First-principles data

Experimentally, MgZn2 (P63/mmc) has a volume of 16.23 Å³/atom (diffraction). At the PBE level, C15 MgZn2 (space group #227) shows a cell volume per atom of 16.2 Å3/atom.
According to PBE, AgCd (space group Pm-3m) has a DOS within ~0.2 eV of EF of 0.265 states/eV per atom, a mean magnitude of the group velocity on the Fermi surface of 14.89 10⁵ m/s, a Hill-averaged shear modulus GH of 16.96 GPa, a VRH-averaged elastic modulus E of 47.34 GPa, an elastic constant C11 of 78.89 GPa and an elastic constant C12 of 74.13 GPa.
At the WC level, rubidium hexafluoroarsenate(V) (space group #148) (uniaxially strained by -2.4% along [0001]) shows a calculated smallest valence-to-conduction band gap at the same k-point of 5.237 eV.
At the MACE-MPA-0 (machine-learned potential) level, Ba2AgSb (space group #225) ((110)-plane biaxial strain: +0.5%) shows a strain energy per atom of 0.295 meV per atom and an avg. in-plane stress (+ = tension) of 0.251 GPa.
According to r²SCAN+rVV10, BaPbHf2O6 (space group #123) (under 7.5 GPa) has a cell volume per atom of 13.7 Å3/atom.
According to PBEsol, RhNi2Cu (space group Cmmm) (remark: doubtful) has a net spin moment of 0.12 μB per atom.
At the PBEsol level, Zr5SnN6 (space group #12) shows a cell volume per atom of 12.3 Å3/atom.
According to PBE+D3(BJ), NaLiBa2P2 (space group #189) has a harmonic average of the effective mass of holes over crystal directions of 0.303 m_e.
According to PBEsol, CoAg3 (space group #47) has a DOS within ~0.2 eV of EF of 1.019 states/eV per atom, a spin polarization near the Fermi level of -71.24 % and a maximum site-projected spin moment of 1.704 Bohr magnetons.
According to MACE-MPA-0 (machine-learned potential), Zr2SiN4 (space group #74) has a cell volume per atom of 12.0 Å3/atom.
According to LDA, ordered NiGa0.5Al0.5 (space group #123) ((110)-plane biaxial strain: +2%) has a DOS within ~0.2 eV of EF of 0.416 states/eV per atom, a mean magnitude of the group velocity on the Fermi surface of 6.865 10⁵ m/s, a strain energy per atom of 4.771 meV per atom and an avg. in-plane stress (+ = tension) of 3.252 GPa.
At the MACE-MPA-0 (machine-learned potential) level, BaCaTi2O6 (space group #25) (remark: doubtful: it relaxed to a cell whose proportions differ from the given one's by over 8%) shows a cell volume per atom of 13.2 Å3/atom.